DFT results

* Sn2STe (Cm), (010) surface, 4.3 Å film: LDA conduction band minimum below the vacuum level 3.8 eV
* SiGe3 (P3m1), (11-20) surface, 4.0 Å film, hydrogen-capped: PBE conduction band minimum below the vacuum level 2.9 eV
* hexagonal La2O3(0001) surface (P-3m1, #164), 12.4-Å-thick slab: revPBE conduction band minimum below the vacuum level 1.2 eV; vs lab value: La2O3 (P-3m1): electron affinity 1.9 eV
* layered hexagonal AlN(11-20) surface, 5.0-Å-thick slab: PBE conduction band minimum below the vacuum level 3.1 eV; vs lab value: AlN (P63mc): electron affinity 1.9 eV
* rhombohedral GaAlP2(11-20) surface (R3m, #160), 7.8-Å-thick slab: RPBE conduction band minimum below the vacuum level 4.0 eV
* Ga3Sb2P (Imm2), (010) surface, 12.5 Å film: r2SCAN conduction band minimum below the vacuum level 4.2 eV
* GeSiN2O (P21), (001) surface, 4.8 Å film: HSE06 conduction band minimum below the vacuum level 3.5 eV
* rhombohedral GaS (R3m, #160), free-standing 2D crystal, 2 ML: PBE+D3(BJ) conduction band minimum below the vacuum level 3.8 eV
* trigonal Sc3C2F(11-20) surface (P-3m1, #164), 6.6-Å-thick slab: PBEsol conduction band minimum below the vacuum level 2.5 eV
* tetragonal Al5PAs4(100) surface (I-4m2, #119), 4.0-Å-thick slab: HSE06 conduction band minimum below the vacuum level 3.4 eV
* monoclinic Y2Bi2Se3Te3 (Cm, #8), free-standing 2D crystal, 1 ML: PBE0@PBE (remark: doubtful) conduction band minimum below the vacuum level 3.2 eV
* wurtzite ZnO (P63mc), (10-10) surface, 5.6 Å film: HSE06@PBE conduction band minimum below the vacuum level 4.4 eV; vs lab value: electron affinity 4.6 eV (single crystal, (10-10) face, sputtered and annealed, extrapolated to time zero after annealing, ARUPS)
* orthorhombic GeS (Pnma, #62), free-standing 2D crystal, 1 ML: LDA conduction band minimum below the vacuum level 3.7 eV; vs lab value: GeS (Pnma): electron affinity 4.11 eV (photoemission ionisation energy minus band gap)
* W4SeS7 (R3m), sheet, 2 layers: PBE+D3(BJ) (remark: doubtful) conduction band minimum below the vacuum level 4.0 eV
* orthorhombic Cs2Au2Br3Cl3(110) surface (Fmm2, #42), 12.0-Å-thick slab: HSE06@PBE (remark: doubtful: the k-mesh, or the interpolation on it, may be too coarse) conduction band minimum below the vacuum level 5.2 eV
* BaCl2 (P-62m), (10-10) surface, 6.9 Å film: PBE conduction band minimum below the vacuum level 2.2 eV